Simulation summary

pseudocubic Si3P4 (space group P-43m) | LAK | formation enthalpy: -0.1 eV atom⁻¹
Cd3CaO4 (space group Cmmm) | r2SCAN | elastic shear modulus: 57 GPa | tensile modulus: 151 GPa
Ruddlesden-Popper Sr2TiO4 (space group I4/mmm), element: O, hole: whole | r2SCAN, with a whole hole | energy of the first inflection in the oxygen K-edge XANES in the full core-hole (FCH) approximation: 530.0 eV | position of the first O K-edge XANES peak (full core hole): 531.2 eV | cross-section σ at the first oxygen K-edge NEXAFS peak with a full 1s hole: 0.446 Mb | position of the oxygen K-edge absorption maximum in the full core-hole (FCH) approximation: 535.8 eV
Ba2PI (space group R-3m) | r2SCAN | B_0: 28 GPa
SbSiTe3 (space group R-3) | AFQMC on cohesion (with the RPA's size correction) | E_coh (AFQMC): 3.07 eV atom⁻¹ | relative correlation contribution to the cohesive energy: 68 %
BeAg2SiSe4 (1 0 3) surface (space group I-4) | r2SCAN | surface energy σ: 0.5 J/m2
AlReFe2 (space group Fm-3m) | r2SCAN | magnetization μ_0M (r2SCAN): 0.00 T
Al2NbTi3 (0001) surface (space group P-3m1) | PBEsol | electron work function: 3.5 eV
Ag2CaGe2 (space group I4/mmm) | the RPA on formation and cohesion (on r2SCAN's orbitals) | cohesive energy E_coh from ACFDT-RPA: 3.20 eV atom⁻¹ | RPA-calculated E_form: -0.24 eV atom⁻¹
Co2Sc2O3S2 (space group Imm2) | r2SCAN | B_0: 119 GPa
LiNa2 (space group P4/nmm) | r2SCAN | net spin moment: 0.0 μB/atom
CoMgGe (space group P4/nmm) | PBEsol | B_0: 101 GPa
AlSc3O6 (space group Ia-3) | r2SCAN | theoretical density: 3.87 g/cm3 | energy relative to the most stable decomposition products: 62 meV per atom | cohesive energy: 6.93 eV atom⁻¹
AlYSe3 (space group Ama2) | HSE06 | calculated energy band gap: 2.7 eV
cubic double perovskite WMgBa2O6 | r2SCAN | formation enthalpy: -3.0 eV atom⁻¹
MgCa3O4 (space group R-3m) | HSE06 | calculated smallest direct gap: 6.01 eV
SrYScTe4 (space group P2/m) | HSE06 | calculated smallest direct gap: 1.02 eV
kesterite SnZnAg2Te4 | HSE06 | calculated energy band gap: 0.9 eV
AlFe (space group P4/mmm) | r2SCAN+DMFT at 600 K with a fixed double counting, paramagnetic | DMFT gap in the paramagnetic phase: 0.0 eV; vs expt.: AlFe (Pm-3m): band gap = 0 eV (metallic, no gap)
MgWN2 (space group P63/mmc) | r2SCAN | B_0: 279 GPa
CaP (space group P-62m) | r2SCAN+rVV10 | B_0: 58 GPa
Co7NiSi16 (space group Fm-3m) | r2SCAN+DMFT at 600 K with a fixed double counting, paramagnetic | DMFT gap in the paramagnetic phase: 0.0 eV | correlation-induced mass enhancement calculated with DMFT: 1.10 | max. long-lived local moment m_z (DMFT, PM phase): 0.00 μB
xanthiosite (Ni3(AsO4)2) (space group P21/c), double counting: following, bands: r2scan, kelvin: 600 | r2SCAN+DMFT at 600 K, paramagnetic | PM-phase electronic gap within DMFT: 4.3 eV | max. long-lived local moment m_z (DMFT, PM phase): 1.89 μB | largest equal-time local moment along one axis in DMFT: 1.92 μB
CaLa2S4 (space group I-42d) | HSE06 | calculated energy band gap: 3.0 eV; vs expt.: CaLa2S4 (Th3P4 type, I-43d): band gap = 2.7 eV (powder)
Al2Ta3Si4 (space group Fddd) | r2SCAN | B_0: 179 GPa
half-Heusler CoZrSb | the relaxation of a second structure type (r2SCAN) | DFT bandgap change ΔE_g on going to the PbFCl-type phase: -1.22 eV | ΔV/V_0 (original phase → PbFCl-type): -1.5 %
TlMgSm (space group P-62m) | r2SCAN+rVV10 (remark: 4f levels left out) | calculated energy band gap: 0.0 eV
FeCrO3 (space group R-3) | r2SCAN | maximum magnetic moment on an individual atom: 3.77 μB | magnetization: 0.47 T | ferromagnetic stabilization energy relative to the lowest competing magnetic order: -208 meV per magnetic atom
Ta2NiBa3O9 (space group P-3m1) | HSE06 | formation enthalpy: -2.9 eV atom⁻¹
Ga2MgPbN4 (1 1 0) surface (space group I-42m) | r2SCAN | surface energy σ: 1.7 J/m2
orthorhombic VCaO3 | HSE06 | calculated energy band gap: 1.7 eV
In2Se3 (space group Imm2) | r2SCAN+rVV10 | formation enthalpy: -0.7 eV atom⁻¹; vs expt.: In2Se3 (phase not stated): formation enthalpy = -345.6 kJ/mol (298 K)